Calculated properties

Calculations on the yttrium palladium zinc silicide Y3PdZn3Si2 (P-62m, no. 189) with r²SCAN yield a ΔE_f of -0.76 eV per atom.

Calculations on the (010) surface of PbHfO3 (P21/m) (6.9 Å film) with HSE yield a computed band-gap energy of 4.18 eV. When bulk PbHfO3 (perovskite, Pbam) is measured, the band gap is 3.4 eV (optical measurement).

With r2SCAN+SOC, we obtain for the (10-10) surface of Hf6AlAs2 (P-62m) (18.8 Å film) a computed band-gap energy of 0.00 eV.

With HSE, we obtain for a neutral As-on-Ga antisite defect (next to 1 As and 3 Sb) in Ga3In3AsSb5 (Cm, no. 8) (36-atom supercell, elemental reference states) (remark: doubtful: it includes the strain energy of another functional's geometry) a formation energy of 1.72 eV.